Crystal	Space group	Case	Theory	Remark	Result	expt.
Na$_{2}$CoGaO$_{4}$	R-3m, #166	-	r2SCAN+U	-	ΔG_OH* 1.15 eV; O₂ evolution overvoltage 0.72 V; Gibbs free energy change for converting adsorbed OH to adsorbed O 1.95 eV; absolute deviation of the OH* → O* reaction free energy from 1.6 eV 0.35 eV	-
BaV3O8	P21/m	-	HSE06	-	calculated VBM–CBM gap 2.98 eV	-
inverse perovskite Ba$_{3}$PbO	-	-	r2SCAN+rVV10	-	B$_{0}$ 41 GPa	-
La3Ni4Ga4	I-43m	(110) surface	r2SCAN	-	surface energy γ 1.24 J m-2	-
orthorhombic lanthanum scandate	Pnma, #62	-	r2SCAN	-	orientationally averaged coefficient of linear thermal expansion α$_{L}$ at 300 K from fully quasiharmonic r²SCAN calculations 7.9 ×10⁻⁶ K⁻¹; percentage of the positive CTE contribution offset by negative-Grüneisen modes at 300 K (r2SCAN) 0.00 %	-
cadmium selenide	Fm-3m, #225	-	r2SCAN+rVV10	-	V/N 22.6 Å³ per atom	CdSe (P63mc): volume = 28.05 Å³/atom (diffraction)
Cu$_{3}$TaTe$_{2}$Se$_{2}$	Cmm2, #35	-	HSE06+D3	-	V/N 23.1 Å³ per atom	-
YRuRh$_{3}$Ge$_{6}$	Cmm2, #35	non-spin-polarized	r2SCAN	-	D$_{calc}$ 8.11 g/cc; crystal binding energy relative to isolated atoms 5.14 eV atom⁻¹; DOS(E$_{F}$) 0.165 per eV per atom	-
La$_{5}$C$_{2}$Cl$_{9}$	P-1, #2	-	r2SCAN	-	B$_{0}$ 38 GPa	-
chalcopyrite copper aluminum disulfide	-	-	DD-RSH-CAM with spin-orbit coupling	-	calculated DD-RSH-CAM minimum direct gap minus fundamental gap 0.00 eV	-
Ba$_{4}$Sn$_{11}$IrO$_{16}$	P1, #1	-	r2SCAN	-	V/N 19.5 Å³ per atom	-
Li$_{3}$Bi$_{3}$Si$_{2}$O$_{10}$	Pc, #7	-	r2SCAN	-	B$_{0}$ 45 GPa	-
Ag$_{24}$(AsO$_{4}$)(PO$_{4}$)$_{7}$	I23, #197	-	r2SCANh	-	magnetization M 0.00 μB per atom	-
TiSnO4	P-421m	-	r2SCAN	-	hydrogenic donor binding energy 7.6 meV; a$_{B}$* of a hydrogen-like donor 14.2 Å; static dielectric constant for point-charge screening 68.3	-
B2 ScCu	Pm-3m	-	r2SCAN	-	mean formation energy of a set of vacancies 1.55 eV	-
ZnNi$_{9}$O$_{10}$	P-1, #2	-	HSE06	-	maximum local magnetic moment 1.69 Bohr magnetons; μ$_{0M}$ 0.13 T; min(E$_{non}$-FM) − E$_{FM}$ -94 meV per magnetic atom	-
(110)-oriented copper indium telluride surface	I-42d, #122	slab: large	RPBE	-	DFT (RPBE) adsorption energy for H* 0.66 eV; DFT (RPBE) adsorption energy for S* 0.48 eV; RPBE adsorption energy difference E$_{ads}$(H) − E$_{ads}$(S) 0.18 eV	-
Ga$_{2}$Sn$_{2}$O$_{7}$	P2$_{1}$/c, #14	-	HSE06	-	calculated minimum direct band gap 3.39 eV	-
Ba$_{3}$PbO$_{4}$	Pmn2$_{1}$, #31	-	r2SCAN	-	energy to create one oxygen vacancy on a crystal facet 4.42 eV	-
Zr$_{7}$SnMo$_{8}$O$_{32}$	I-4, #82	-	r2SCAN+U	-	magnetization M 0.33 μB per atom	-
(311)-oriented ScZrOs$_{2}$ surface	Fm-3m, #225	-	the study of adsorption in HSE06+D4 (starting from r2SCAN's structures)	-	adsorption energy E$_{ads}$ of CO calculated using HSE06 with the D4 dispersion correction -3.45 eV	-
HfBe8Sn7As16	I-4	(121) surface	r2SCAN	may be polar	surface energy γ 0.95 J m-2	-
Cu2Al2Te3Se	C2	-	the study of doping limits (r2SCAN+rVV10, against HSE06's band edges)	-	n-type pinning energy below the CBM 1.193 eV; p-type Fermi level limit above E$_{v}$ -0.22 eV	-
(101)-oriented KPtIn$_{3}$ surface	Pnma, #62	-	RPBE	on (101), next to Pt	final-state energy E$_{FS}$ for H$_{2}$ dissociation (adjacent fragments, RPBE) 0.20 eV	-
LiNi3O4	Pm-3m	-	r2SCAN+U	-	shear modulus G 105 GPa; Young's modulus E 268 GPa	-
ScRuAl	I4mm	-	r2SCAN, for its lowest face	-	surface energy γ 1.41 J m-2; work function Φ 3.29 eV	-
MnGaSi	I4/mmm, #139	-	r2SCANh	-	magnetization M 0.00 μB per atom	-
ordered Al$_{2}$GeSe$_{0.0625}$S$_{0.9375}$	P-4, #81	-	r2SCANh	-	magnetization M 0.00 μB per atom	-
KBiTe$_{2}$	R-3m, #166	-	HSE06	-	calculated VBM–CBM gap 1.65 eV	-
Cs$_{2}$Pt$_{3}$Se$_{4}$	Fmmm, #69	-	r2SCAN	-	magnetization M 0.00 μB per atom	-
Dion–Jacobson rubidium calcium tantalate	-	-	HSE06	-	magnetization M 0.00 μB per atom	-
MnRh$_{4}$Ge$_{2}$	R-3m, #166	-	r2SCAN	-	ΔE$_{f}$ -0.53 eV atom⁻¹	-